With TASK, we obtain for VPt3 [P6_3/mmc] (↑↓↑↓ spin stacking of (0001) planes) a magnetic moment per atom of 0.00 Bohr magnetons per atom. In the lab, VPt3 (Pm-3m) shows a saturation moment per atom of 0.025 μB (4.2 K, high-field magnetization to 150 kOe).